Simulation summary

W$_3$Mo$_3$RuIr (R3), Cu at the Ir position (CuIr), 1 of 4 replaced by r2SCAN → lattice constant a 7.023 Å, lattice constant c 8.593 Å, mean distance from the doped site to its 12 nearest neighbours 2.737 Å, change in volume per atom -0.542 %
Y$_2$NiN$_2$ (I4/mmm) by r2SCAN → lattice constant a 3.448 Å, lattice constant c 12.00 Å, density 6.157 g/cm³, mean distance to the nearest neighbour 2.053 Å, shortest distance between two atoms 1.883 Å
Mn2Fe4Ga2C (P4/mmm) by r2SCAN → lattice constant a 4.004 Å, lattice constant c 6.766 Å
Zn$_8$SSe$_7$ (P3m1) by r2SCAN → lattice constant a 3.976 Å, lattice constant c 26.12 Å
Na$_2$PtSe$_2$ (Cmc2$_1$), Pb at the Na position (PbNa) (8-fold site), 1 of 12 replaced by r2SCAN → lattice constant a 3.724 Å, lattice constant b 10.81 Å, lattice constant c 11.32 Å, mean distance from the doped site to its 8 nearest neighbours 3.164 Å, change in volume per atom 1.151 %
MgAl2O4 (Cmcm), C substituting for O (next to 3 Al), 6.25% C by HSE06 → lattice constant a 2.818 Å, lattice constant b 9.192 Å, lattice constant c 9.393 Å, mean distance from the doped site to its 3 nearest neighbours 2.032 Å, change in volume per atom 2.378 %
Mo$_5$Ag$_2$ (I4/mmm), Zn at the Ag position (ZnAg), 10% Zn doping by r2SCAN → lattice constant a 3.150 Å, lattice constant c 22.80 Å, change in volume per atom -0.231 %
CaRhIn$_4$ (Pmma), Pb at the In position (PbIn) (next to 2 Ca, 8 In and 2 Rh), 1 of 16 replaced by r2SCAN → lattice constant a 8.675 Å, lattice constant b 4.316 Å, lattice constant c 7.441 Å, mean distance from the doped site to its 12 nearest neighbours 3.195 Å, change in volume per atom 0.826 %
HfZrAg$_2$ (Cmm2) by r2SCAN → lattice constant a 4.878 Å, lattice constant b 4.885 Å, lattice constant c 6.600 Å, density 10.25 g/cm³, mean distance to the nearest neighbour 2.892 Å, mean distance from Zr to its 14 nearest neighbours 3.178 Å
NbW$_2$CN$_2$ (Amm2), O at the N position (ON) (next to 2 Nb and 4 W), 25% O doping by r2SCAN → lattice constant a 2.871 Å, lattice constant b 2.911 Å, lattice constant c 15.25 Å, mean distance from the doped site to its 6 nearest neighbours 2.259 Å, change in volume per atom 1.251 %
RbHgF$_2$Br (P2$_1$/m) by r2SCAN → lattice constant a 6.619 Å, lattice constant b 4.774 Å, lattice constant c 8.218 Å, density 5.199 g/cm³, mean distance to the nearest neighbour 2.343 Å, β of the conventional cell 96.55 °
MgCo$_6$Zn$_6$ (C2/m), Au at the Co position (AuCo) (site 1 of 2), 1 of 12 replaced by PBEsol → lattice constant a 9.634 Å, lattice constant b 8.448 Å, lattice constant c 4.836 Å, mean distance from the doped site to its 10 nearest neighbours 2.609 Å, change in volume per atom 2.572 %
In2Al5Sb7 (I-4m2) by PBEsol → lattice constant a 4.428 Å, lattice constant c 43.73 Å
zinc-blende ZnO, Ru at the Zn position (RuZn), 1 of 16 replaced by r2SCAN → lattice constant a 4.582 Å, mean distance from the doped site to its 4 nearest neighbours 2.113 Å, change in volume per atom 1.923 %
Sr$_4$BiP$_2$ (I$\bar{4}$2d), Sn at the Bi position (SnBi), 12.5% Sn doping by r2SCAN → lattice constant a 9.629 Å, lattice constant c 9.498 Å, mean distance from the doped site to its 8 nearest neighbours 3.466 Å, change in volume per atom -0.070 %
InGa$_6$P$_2$As$_5$ (Imm2) by r2SCAN → lattice constant a 4.000 Å, lattice constant b 4.006 Å, lattice constant c 39.79 Å
Ag$_4$TeO$_4$S (P2$_1$3) by PBEsol → lattice constant a 8.646 Å [experimental value: a = 8.626 Å (powder X-ray diffraction)]
Zr2O (P-3m1) by r2SCAN → lattice constant a 3.276 Å, lattice constant c 5.195 Å
Mg$_6$SnO$_8$ (Fm$\bar{3}$m), S at the O position (SO) (6-fold site), 12.5% S doping by HSE06 → lattice constant a 8.863 Å, mean distance from the doped site to its 6 nearest neighbours 2.321 Å, change in volume per atom 12.06 %
Ba2MgBi2 (Ibam) by HSE06 → lattice constant a 7.557 Å, lattice constant b 14.59 Å, lattice constant c 7.191 Å, density 6.004 g/cm³, mean distance to the nearest neighbour 3.198 Å, shortest distance between two atoms 2.945 Å
Ag$_2$HgSiSe$_2$Te$_2$ (C2), Al at the Hg position (AlHg), 1 of 4 replaced by r2SCAN → lattice constant a 13.63 Å, lattice constant b 6.084 Å, lattice constant c 6.035 Å, mean distance from the doped site to its 4 nearest neighbours 2.601 Å, change in volume per atom -0.296 %
CdZn$_3$Se$_4$ (Amm2), Br at the Se position (BrSe) (next to 2 Cd and 2 Zn), 1 of 16 replaced by r2SCAN → lattice constant a 4.099 Å, lattice constant b 8.261 Å, lattice constant c 11.67 Å, mean distance from the doped site to its 4 nearest neighbours 2.752 Å, change in volume per atom 2.087 %
MgYAg$_6$ (C2/m), Pb at the Ag position (PbAg) (next to 8 Ag, 3 Mg and 1 Y), 16.7% Pb doping by r2SCAN → lattice constant a 9.598 Å, lattice constant b 4.456 Å, lattice constant c 8.528 Å, mean distance from the doped site to its 12 nearest neighbours 3.098 Å, change in volume per atom 7.712 %
CuAlSeTe (Cc), P at the Te position (PTe), 1 of 10 replaced by r2SCAN → lattice constant a 8.181 Å, lattice constant b 8.179 Å, lattice constant c 6.996 Å, mean distance from the doped site to its 4 nearest neighbours 2.282 Å, change in volume per atom -1.710 %